compound, symmetry, system, theory, remark, result, expt.
NiAs-type CrTe, -, "AFM, alternating (10-10) planes", LDA, -, mean density of states in a window of roughly ±0.4 eV centred on EF 0.753 states/eV per atom; largest local spin magnetic moment μ_spin 3.133 Bohr magnetons, "CrTe (NiAs type, P63/mmc): ordered moment 2.45 μB (for Cr)"
trigonal Al3As2Sb, No. 156, -, PET-MAD-S 1.6 (machine-learned potential), -, min. optical phonon freq. at Γ (imag. as negative) 55.67 1/cm, -
trigonal Ge5Si7, No. 156, +1% strain applied along the [1-100] axis, GGA-PBEsol, -, cell volume per atom 21.3 Å³/atom, -
tetragonal CoAgAl2, No. 123, "(001) biaxial strain, ε = -3%", r²SCAN, -, magnetization M 0.12 μB per atom, -
NiAs-type CrSb, -, at a pressure of 15 GPa, LDA, -, mean density of states in a window of roughly ±0.2 eV centred on EF 0.776 states/eV per atom; DOS spin polarization near EF 21.44 %; largest local spin magnetic moment μ_spin 1.971 Bohr magnetons, "CrSb (B8_1 (NiAs type), P63/mmc) at ambient pressure: ordered moment 2.7 μB (for Cr, given as 2S, below Neel point, neutron diffraction)"
monoclinic CrI2, No. 4, -1% strain applied along the [100] axis, SevenNet-l3i5+D3(BJ) (machine-learned potential), -, cell volume per atom 31.2 Å³/atom, unstrained CrI2 (Cmc21): volume 33.43 Å³/atom (diffraction)
tetragonal Ga4PAs3, No. 121, "(001) biaxial strain, ε = -4.5%", GGA-PBE, -, unit-cell edge length a 5.430 angstrom; lattice parameter c 11.79 angstrom; mass per unit volume 5.108 g/cm³; mean distance to the closest neighbouring atom 2.391 angstrom; shortest center-to-vertex distance in the P coordination polyhedron 2.361 angstrom; distance from P to its farthest first-shell neighbor 2.361 angstrom, -
La2CrNiO6, R-3, -, GGA-PBE, -, theoretical bandgap energy 0.00 eV, -
orthorhombic HfNbC2, No. 74, -, MACE-MPA-0 (machine-learned potential), -, ΔHf -0.81 eV/atom, -
Pb3GeSSe2Te, -, "2D slab, uniaxially strained by +0.75% along a shortest lattice vector", GGA-PBE, -, in-plane lateral strain -0.505 %, -
Sr2ZrTiO6, P4/mmm, -, rigid-ion Morse (force field), without LO-TO splitting, highest-frequency Γ mode without LO–TO splitting 942 1/cm, -
rhombohedral In4C2Sn, No. 160, "(0001) biaxial strain, ε = +1.5%", rev-vdW-DF2, -, cell volume per atom 22.2 Å³/atom, -
monoclinic Ba3Fe2Ge4O14, No. 5, -, PBE+U, -, unit-cell edge length a 15.17 angstrom; lattice parameter b 8.371 angstrom; lattice parameter c 5.380 angstrom; β angle of the conventional unit cell 91.90 deg, -
L10 TiGa, P4/mmm, -, GGA-PBEsol, without LO-TO splitting, highest-frequency Γ mode without LO–TO splitting 273 1/cm, -
Li2GeS3, Cc, -, LDA, -, average electron effective mass 0.99 m0, -
TiO2-II, -, -1% strain applied along the [001] axis, GGA-PBEsol, -, min. optical phonon freq. at Γ (imag. as negative) 147.5 1/cm, -
trigonal CoCu, No. 156, "(0001) biaxial strain, ε = +0.5%", MEAM (force field), -, cell volume per atom 11.6 Å³/atom, -
KLaTi2O6, Amm2, -, MACE-MPA-0 (machine-learned potential), -, cell volume per atom 12.3 Å³/atom, -
tetragonal Si5C3Ge2, No. 119, -, LDA, -, mean density of states in a window of roughly ±0.2 eV centred on EF 0.219 states/eV per atom, -
BiSbSeTe2, Cm, +4.5% biaxial strain in the (001) plane, r2SCAN+D3(BJ), -, distance from Te to its farthest first-shell neighbor 3.234 angstrom; strain along the (001) plane normal -3.207 %, -
trigonal Sn3SSe2, No. 164, at a pressure of 3 GPa, GGA-PBEsol, -, min. optical phonon freq. at Γ (imag. as negative) 68.94 1/cm, -
monoclinic Li2TaNbO6, No. 5, -, LDA, doubtful, harmonic average of the effective mass of holes over crystal directions 1.406 m0, -
monoclinic Sn3Ge3N8, No. 6, "+2.25% biaxial strain in (001), no Poisson relaxation", PET-OMAD-S (machine-learned potential), -, strain energy per atom 10.35 meV per atom; mean in-plane stress (negative in compression) 5.059 GPa, -
FeCo2CSn, P4/mmm, -0.75% biaxial strain in the (001) plane, GGA-PBE, -, cell volume per atom 11.4 Å³/atom, -